At the HSE level, ordered Hf2NiAs0.25P0.75 (Cm) shows an atomic volume of 16 Å³ per atom. At the MACE-MPA-0+D3(BJ) (machine-learned potential) level, K2PtI4 (P4/mmm) shows an atomic volume of 42 Å³ per atom. At the r²SCAN level, LaIrAl2 (R3m) shows an atomic volume of 22 Å³ per atom. At the Stillinger-Weber (force field) level, ordered CdS0.2Te0.3Se0.5 (Pm) shows an atomic volume of 29 Å³ per atom. At the r²SCAN level, Rb2TeCl4Br2 (I4/mmm) shows an atomic volume of 32 Å³ per atom. According to r²SCAN, PtCoCu2Al4 (I4/mmm) has an atomic volume of 13 Å³ per atom. According to HSE, ordered In0.25Ga0.75As0.125P0.125Sb0.75 (Imm2) has an atomic volume of 28 Å³ per atom. Measurements on YbOBr (P4/nmm) find a volume of 19.84 Å³/atom (diffraction). According to r²SCAN+D3(BJ), ytterbium oxide bromide (P4/nmm) has an atomic volume of 20 Å³ per atom.